First-principles data

| crystal | symmetry | case | functional | volume [Å³ per atom] | observed |
|---|---|---|---|---|---|
| ZrPt2S2Se4 | C2/m | - | LDA | 20.2 | - |
| Ta3Pd | Pm-3n | - | PBEsol | 16.9 | - |
| TiW2N3 | R32 | - | r2SCAN | 9.9 | - |
| TaNb2Au6In3 | Cmmm | - | r2SCAN | 18.5 | - |
| ordered Ga0.5Al0.5N | P3m1 | at 3 GPa | PBEsol | 10.8 | - |
| Zr4SnPN2 | P-6m2 | - | r²SCAN+SOC | 16.3 | - |
| TaIrSi | F-43m | - | HSE06 | 17.1 | TaIrSi (Pnma): volume 14.64 Å³/atom (diffraction) |
| TiWIrAl3 | Amm2 | - | SevenNet-0 (machine-learned potential) | 15.3 | - |
| Sr2Se3 | I41md | at 1 GPa | PBEsol | 26.4 | - |
| WRu3Si4 | R3 | - | HSE06 | 13.2 | - |
| Ga6AlAs7 | I-4m2 | - | GFN1-xTB (tight binding) | 23.7 | - |
| calcium selenate | Pmn21 | - | PBEsol | 14.3 | - |